First-principles data

With r2SCAN meta-GGA, we obtain for MoPt2 [Immm, no. 71] (-0.5% uniaxial strain parallel to [100]) a density of states within about 0.2 eV of the Fermi energy of 0.599 states/eV per atom, a mean magnitude of the group velocity on the Fermi surface of 5.417 10⁵ m/s, a strain energy of 0.421 meV/atom and a σ (uniaxial, tension positive) of -1.904 GPa. With DFT (PBEsol), we obtain for Ag2CuSbS4 [I-4, no. 82] an E_form of -0.16 eV/atom. With MACE-MPA-0 (machine-learned potential), we obtain for La2TiNbGe2 [P-4m2, no. 115] (+2% equibiaxial strain in (001), other strain components zero) (remark: without LO-TO splitting) a highest Γ-point phonon frequency of 183 1/cm. Calculations on Nb2MoS5Se [Cm] with rVV10 yield an E_form of -1.05 eV/atom. Calculations on MgHfNiZn [F-43m] (on the lattice of MgHfPtZn) with r2SCAN meta-GGA yield a lowest ω_opt(Γ) (< 0 if imaginary) of 89.14 1/cm. Calculations on tiemannite (mercuric selenide) (biaxially strained by -1% in the (110) plane) with SCAN yield an atomic volume of 28.8 Å³/atom. In the lab, unstrained HgSe (F-43m) shows a volume of 28.07 Å³/atom (diffraction). With DFT (PBEsol), we obtain for LiSr2AgSb2 [P-6m2] an E_form of -0.86 eV/atom. With DFT (PBEsol), we obtain for ZrZnCuIn [F-43m, no. 216] an atomic volume of 16.7 Å³/atom.